Compound, Space group, System, Theory, Remark, Result, expt.
Ge2Si, P3m1, -, RPBE, -, theoretical widest DOS gap near the Fermi level EF 0.483 eV; theoretical energy gap between occupied and unoccupied states 0.483 eV, -
B2 RuTi, -, "(110) facet, 12.9 Å slab", r²SCAN+rVV10, -, D(E) averaged from about 0.2 eV below to about 0.2 eV above EF 0.567 states/eV per atom, -
Na2TaNbO6, R3, -, vdW-DF-cx, -, conduction-band effective mass 0.70 m_0, -
tin lead fluoride (SnPb3F8), Pm-3m, -, PET-MAD-S 1.6 (machine-learned potential), -, volume 17 Å^3/atom, -
cadmium metavanadate, C2/m, -, SevenNet-0 (machine-learned potential), -, volume 15 Å^3/atom, volume = 12.01 Å³/atom (diffraction)
Pt2GeSi, P4mm, "neutral Ge antisite on the Pt site (next to 4 Ge and 2 Si), 32-atom supercell, referenced to the pure elements", r2SCAN meta-GGA, doubtful: it includes the strain energy of another functional's geometry, defect formation enthalpy ΔHf 4.1 eV, -
cadmium mercury zinc sulfide (Cd2HgZnS4), P3m1, "Ag on the Hg site, 1/4 substitution", HSE06 hybrid DFT, doubtful, total spin magnetic moment of the cell 0.000 Bohr magnetons; max. atomic spin moment ms 0.000 Bohr magnetons, -
rhombohedral antimony triselenide, -, "ultrathin sheet, 1 monolayer", PBE+D3(BJ), -, cleavage energy 0.4 J m-2, -
nickel monosilicide, Pmmn, "(010) facet, 13.1 Å slab", MACE-MPA-0 (machine-learned potential), doubtful, surface energy γ 1.7 J m-2, -
lithium silver phosphide (Li2AgP), P63/mmc, -, LDA (VWN), -, D(E) averaged from about 0.2 eV below to about 0.2 eV above EF 0.073 states/eV per atom, -
rock-salt scandium mononitride, -, "(001) facet, 4.5 Å slab", DFT (PBE), -, theoretical lowest direct bandgap 0.511 eV, "bulk ScN (rock-salt, Fm-3m): smallest direct gap = 2.1 eV"
GeSi7, R3, -, DFT (PBE), -, cell parameter a 9.499 angstrom; unit-cell parameter c 5.801 angstrom, -
magnesium gallium phosphide (MgGa2P2), P63/mmc, -, DFT (PBE), -, cell parameter a 3.767 angstrom; unit-cell parameter c 16.02 angstrom, -
β-TaNO, -, "(001) facet, 5.2 Å slab", DFT (PBE), -, theoretical VBM–CBM gap 1.8 eV, bulk TaNO (P21/c): band gap = 2.4 eV
Si2GeN4, P21/m, -, DFT (PBE), -, cell parameter a 7.791 angstrom; b 2.984 angstrom; unit-cell parameter c 7.823 angstrom; mass density 3.883 g/cm³; average nearest-neighbor distance ⟨dNN⟩ 1.757 angstrom; lattice parameter β (conventional cell) 119.6 degrees, -
CdZnGeSiO6, R3, "Ga on the Cd site, 1/4 substitution", DFT-LDA, doubtful: it includes the strain energy of another functional's geometry, substitution energy 0.5 eV, -
beta-molybdenum digermanide, -, "(101) facet, 12.4 Å slab", DFT (PBE), -, theoretical VBM–CBM gap 0.0 eV, "bulk MoGe2 (phase not stated): band gap = 0 eV (metallic, no gap)"
HgCdSSe, P3m1, "neutral Se antisite on the Hg site, 36-site supercell", DFT (PBE), -, theoretical energy gap between occupied and unoccupied states 0.046 eV, -
stishovite (silicon dioxide), -, "Bi on the Si site, 1/8 substitution", HSE06 hybrid DFT, -, theoretical widest DOS gap near the Fermi level EF 3.108 eV; theoretical energy gap between occupied and unoccupied states 0.000 eV, "undoped SiO2 (P42/mnm): optical gap = 8.75 eV (single crystal, 290 K, optical absorption threshold)"
aluminum indium nitride (Al3InN4), Pm-3m, -, LAK, -, theoretical widest DOS gap near the Fermi level EF 2.767 eV; theoretical energy gap between occupied and unoccupied states 2.767 eV, -
Al2GaB2As5, Imm2, "neutral As vacancy (next to 2 B and 2 Ga), 50-site supercell", DFT (PBEsol), "doubtful: the moment doesn't fit the electron count, so bands are partly filled on this k-mesh", total spin magnetic moment of the cell 0.853 Bohr magnetons; max. atomic spin moment ms 0.127 Bohr magnetons, -
BeGeAs2, R3m, -, RPBE, -, D(E) averaged from about 0.2 eV below to about 0.2 eV above EF 0.050 states/eV per atom, -
Cd6S5Se, P3m1, "neutral S vacancy (site 1 of 5), 36-site supercell", HSEsol, -, theoretical widest DOS gap near the Fermi level EF 1.868 eV; theoretical energy gap between occupied and unoccupied states 1.868 eV, -
gallium vanadium sulfide (GaVS4), Cmcm, "(110) facet, 5.6 Å slab", DFT (PBE), -, E_vac − E_CBM 3.7 eV, -
rubidium sodium fluoride (RbNaF2), P4/mmm, -, AM05, doubtful: the cell and its end members may not have kept one structure, ΔH_mix relative to NaF (Fm-3m) and RbF (Fm-3m) 126.3 meV per atom, -
Al8Te2Se3S3, Cm, "sheet, 2 layers", HSE06@PBE, doubtful, E_vac − E_CBM 3.6 eV, -
zirconium titanium selenide (ZrTi3Se8), -, ultrathin sheet, DFT (PBEsol), -, heat of formation -1.1 eV atom⁻¹, -
tungsten, -, "(111) facet, 6.4 Å slab", PW91, doubtful: it includes the strain energy of another functional's geometry, surface energy γ 3.6 J m-2, W (Im-3m): mean surface energy = 2.9 J/m²
wurtzite GaN, P63mc, "neutral N vacancy, 36-atom cell, N-rich", PET-OMat-S (machine-learned potential), -, defect formation enthalpy ΔHf 2.8 eV, -
Hf3Se5S, P31m, -, HSE06 hybrid DFT, doubtful: it includes the strain energy of another functional's geometry, ΔH_mix relative to HfSe2 (P-3m1) and HfS2 (P-3m1) 0.412 meV per atom, -
Li2TaNbO6, R3, -, DFT (PBEsol), -, heat of formation -2.7 eV atom⁻¹, -
indium aluminum nitride (InAlN2), R3m, "Si on the In site, 1/7 substitution", DFT (PBEsol), -, substitution energy -2.6 eV, -